Calculations on VZr2C3 (space group Immm) with MS-B86bl yield a V/N of 11.7 Å³/atom. With LDA, we obtain for zinc silicon arsenide (space group Pna21) a V/N of 20.9 Å³/atom. With SOGGA, we obtain for PdRb2F5 (space group P4/mmm) a V/N of 19.0 Å³/atom. With PBEsol, we obtain for GaCuPdIr (space group F-43m) (under 5 GPa) a V/N of 13.0 Å³/atom. With r²SCAN+D3(BJ), we obtain for Ir3P3I5Cl (space group P31m) a V/N of 24.9 Å³/atom. Calculations on potassium metagallate (space group I-42d) with WC yield a V/N of 15.0 Å³/atom. When KGaO2 (Pbca) is measured, the volume is 15.07 Å³/atom (diffraction). With r2SCAN, we obtain for Cu2B2S3Se (space group C2) (+1% biaxial strain in the (001) plane) a V/N of 14.9 Å³/atom. Calculations on HgCdSSe (space group R3m) with N12-SX yield a V/N of 27.4 Å³/atom. With PBEsol, we obtain for Y4Te3 (space group R-3m) a V/N of 29.3 Å³/atom. Calculations on palladium diantimonide (space group Pnnm) (uniaxial strain ∥ [010]: -2.4%) with PET-OMAD-S (machine-learned potential) yield a V/N of 23.2 Å³/atom. Experiment gives unstrained PdSb2 (Pa-3) a volume of 22.45 Å³/atom (diffraction). With PBEsol+D3, we obtain for SbNS2Cl6 (space group Immm) (at 1.5 GPa) a V/N of 22.9 Å³/atom. In experiments on SbNS2Cl6 (Immm) at ambient pressure, the volume is 26.22 Å³/atom (diffraction). With PBEsol, we obtain for TaZrCo4Si4 (space group Cmmm) a V/N of 12.8 Å³/atom. With PET-MAD-S 1.6 (machine-learned potential), we obtain for NbW2VC4 (space group Cmmm) a V/N of 10.2 Å³/atom. With r2SCAN, we obtain for Mg2SiGeAs4 (space group I-4) a V/N of 24.0 Å³/atom. Calculations on GaNi4Nb (space group C2/m) with SevenNet-0 (machine-learned potential) yield a V/N of 12.4 Å³/atom. With rMS-RPBEl, we obtain for ScLuLa6O2 (space group Fm-3m) (-0.5% isotropic strain within the (001) plane) a V/N of 27.0 Å³/atom.